{"compound": "trigonal AlGaIn4N6", "space_group": "P3m1, No. 156", "method": "GFN1-xTB (tight binding)", "incompressibility [GPa]": 82}
{"compound": "zinc-blende SiSn", "method": "r²SCAN", "incompressibility [GPa]": 64}
{"compound": "GaAl5Sb3As3", "space_group": "Pm", "method": "SevenNet-l3i5 (machine-learned potential)", "incompressibility [GPa]": 57}
{"compound": "cubic Ni3PdSn4Zr4", "space_group": "P-43m, No. 215", "method": "PET-OMat-S (machine-learned potential)", "incompressibility [GPa]": 121}
{"compound": "cubic CuRu3", "space_group": "Pm-3m, No. 221", "method": "PET-OMat-S (machine-learned potential)", "incompressibility [GPa]": 246}
{"compound": "rhombohedral C5Ta2Zr3", "space_group": "R-3m, No. 166", "method": "PET-OMAD-S (machine-learned potential)", "incompressibility [GPa]": 248}
{"compound": "cubic PbSe4Sn3", "space_group": "Pm-3m, No. 221", "method": "PBEsol", "incompressibility [GPa]": 57}
{"compound": "trigonal Pb3S2Se", "space_group": "P-3m1, No. 164", "method": "PET-MAD-S 1.6 (machine-learned potential)", "incompressibility [GPa]": 53}
{"compound": "trigonal AlGaNP", "space_group": "P3m1, No. 156", "method": "PET-OMAD-S (machine-learned potential)", "incompressibility [GPa]": 110}
{"compound": "monoclinic NiRuSi2", "space_group": "P2_1, No. 4", "method": "PBEsol", "incompressibility [GPa]": 232}
{"compound": "CrFeTe2", "space_group": "P-3m1", "method": "SevenNet-0 (machine-learned potential)", "incompressibility [GPa]": 32}
{"compound": "Cs4Cd3PbBr12", "space_group": "Im-3m", "method": "PET-OMat-S (machine-learned potential)", "incompressibility [GPa]": 22}
{"compound": "monoclinic AlAs4Ga2In2Sb", "space_group": "Cm, No. 8", "method": "MACE-MPA-0 (machine-learned potential)", "incompressibility [GPa]": 55}
{"compound": "HfRhSi", "space_group": "P-62m", "method": "MACE-MPA-0 (machine-learned potential)", "incompressibility [GPa]": 191}
{"compound": "3C-germanium carbide", "method": "PBEsol", "incompressibility [GPa]": 186}
{"compound": "c-boron nitride", "method": "PBE", "incompressibility [GPa]": 374, "measured": "bulk modulus = 395 GPa (zinc blende, single crystal, 295 K, x-ray diffraction in diamond anvil cell)"}
{"compound": "rhombohedral C5Si3Ti2", "space_group": "R3m, No. 160", "method": "PET-MAD-S 1.6+D3(BJ) (machine-learned potential)", "incompressibility [GPa]": 189}
{"compound": "cubic Mn3W", "space_group": "Fm-3m, No. 225", "method": "SevenNet-0 (machine-learned potential)", "incompressibility [GPa]": 230}
{"compound": "monoclinic AsCrP", "space_group": "C2/m, No. 12", "method": "SevenNet-0 (machine-learned potential)", "remark": "doubtful: it relaxed to a cell whose proportions differ from the given one's by over 8%", "incompressibility [GPa]": 125}
{"compound": "Cd3HgSSe3", "space_group": "R3m", "method": "Stillinger-Weber (force field)", "incompressibility [GPa]": 55}
{"compound": "tetragonal Hg2SeTe", "space_group": "P-4m2, No. 115", "method": "SevenNet-l3i5 (machine-learned potential)", "incompressibility [GPa]": 38}
{"compound": "orthorhombic CoCuNiPd", "space_group": "Pmm2, No. 25", "method": "SevenNet-l3i5 (machine-learned potential)", "incompressibility [GPa]": 181}
{"compound": "monoclinic FePb2PdSn2", "space_group": "C2, No. 5", "method": "SevenNet-0 (machine-learned potential)", "incompressibility [GPa]": 69}
{"compound": "trigonal Al2NP", "space_group": "P3m1, No. 156", "method": "MACE-MPA-0 (machine-learned potential)", "incompressibility [GPa]": 118}
{"compound": "rhombohedral AlGaIn2S6", "space_group": "R3, No. 146", "method": "MACE-MPA-0 (machine-learned potential)", "incompressibility [GPa]": 71}
{"compound": "beta-gallium nitride", "method": "PBEsol+D3(BJ)", "incompressibility [GPa]": 207, "measured": "GaN (hexagonal, P63mc): bulk modulus = 188 GPa"}
{"compound": "Sc2TiSiO7", "space_group": "Cm", "method": "MACE-MPA-0 (machine-learned potential)", "incompressibility [GPa]": 137}
{"compound": "orthorhombic Al2GaP3", "space_group": "Imm2, No. 44", "method": "r²SCAN", "incompressibility [GPa]": 90}
{"compound": "cubic Co4Si3SnV4", "space_group": "P-43m, No. 215", "method": "PBE", "incompressibility [GPa]": 179}
{"compound": "orthorhombic Al2As2Ga3P3", "space_group": "Imm2, No. 44", "method": "SevenNet-l3i5 (machine-learned potential)", "incompressibility [GPa]": 72}
{"compound": "Be3Mg", "space_group": "P-6m2", "method": "r²SCAN", "incompressibility [GPa]": 81}
{"compound": "Fe2W2Ni", "space_group": "Cmmm", "method": "PET-OMat-S (machine-learned potential)", "incompressibility [GPa]": 230}